First-principles data

Ga3BN2As2 (Cm, No. 8); HSE06; mean atomic volume 15 Å3/atom
LaGaSe2 (P21), +1% biaxial strain in the (001) plane; PBEsol; mean atomic volume 24 Å3/atom
Ag2HgGeS3Te (Cm, No. 8); HSE06; mean atomic volume 25 Å3/atom
CdO (P63mc, No. 186); PBEsol; mean atomic volume 16 Å3/atom; vs experiment: CdO (Fm-3m): volume = 12.94 Å³/atom (diffraction)
Pd2Cd5Ag (Cmmm); vdW-DF3-opt1; mean atomic volume 18 Å3/atom
Al6As5Sb (P3m1, No. 156), -3% biaxial strain in the (0001) plane; PET-OMat-S+D3(BJ) (machine-learned potential); mean atomic volume 23 Å3/atom
L11 PdAg (R-3m); r2SCAN; mean atomic volume 16 Å3/atom
CaPtAsN (P4/nmm, No. 129); HSE03; mean atomic volume 17 Å3/atom
La2OS2 (P4/nmm, No. 129); optB88-vdW; mean atomic volume 24 Å3/atom
CsMgInBr2Cl4 (C2, No. 5); TM; mean atomic volume 33 Å3/atom
ZrTi3S8 (R-3m), at 3 GPa; PET-OMat-S (machine-learned potential); mean atomic volume 20 Å3/atom
Sn4Te3Se (C2, No. 5); PBEsol; mean atomic volume 30 Å3/atom
Sn3Ge3S2Te4 (Cm, No. 8); AM05; mean atomic volume 27 Å3/atom
YInS2 (R-3m, No. 166); SevenNet-l3i5 (machine-learned potential); mean atomic volume 26 Å3/atom
27R-SiC (R3m), -3% uniaxial strain along [1-100]; MEAM (force field); mean atomic volume 10 Å3/atom; vs experiment: unstrained SiC (27-layer polytype, R3m): volume = 10.34 Å³/atom (diffraction)
Ag4HClBr2 (P2/m, No. 10); HSE06; mean atomic volume 20 Å3/atom
PdAgN2 (R-3m); MACE-MPA-0 (machine-learned potential); mean atomic volume 13 Å3/atom
SrNiO3 (P63mc, No. 186); TPSS; mean atomic volume 12 Å3/atom
SrCaPd2O6 (Amm2); mBEEF; mean atomic volume 12 Å3/atom
NbNiGe (P4/nmm, No. 129); OFR2; mean atomic volume 14 Å3/atom
SnHfNb2S8 (P2/m, No. 10); r2SCAN+D3(BJ); mean atomic volume 21 Å3/atom
Cd2SnPbGe2P2As2 (P1, No. 1), -1.6% biaxial strain in the (100) plane; HSE06; mean atomic volume 24 Å3/atom
HfZr2TiO8 (P-42m); PET-OMat-S (machine-learned potential); mean atomic volume 11 Å3/atom
CrSi2 (P4/mmm, No. 123); r2SCAN (remark: not the ground state); mean atomic volume 14 Å3/atom; vs experiment: CrSi2 (P6422): volume = 12.02 Å³/atom (diffraction)
AlVO4 (Fd-3m, No. 227); r2SCAN+D3(BJ)-ATM; mean atomic volume 11 Å3/atom
tetragonal SrCuO2, -0.8% biaxial strain in the (001) plane; HSE06; mean atomic volume 13 Å3/atom
B2 LaIn; HSE06; mean atomic volume 31 Å3/atom
Ti4IrZn3 (P4/mmm, No. 123); r2SCAN+SOC; mean atomic volume 15 Å3/atom
Ru2ZrGe (P4/mmm, No. 123); r2SCAN+D3(BJ); mean atomic volume 15 Å3/atom
InGa2Ge (P4/mmm, No. 123); OFR2; mean atomic volume 20 Å3/atom
scheelite-type LuAsO4; vdW-DF2; mean atomic volume 12 Å3/atom; vs experiment: LuAsO4 (I41/amd): volume = 12.53 Å³/atom (diffraction)
ZrTi2Pd3Zn6 (Imm2); r2SCAN+D3(BJ); mean atomic volume 15 Å3/atom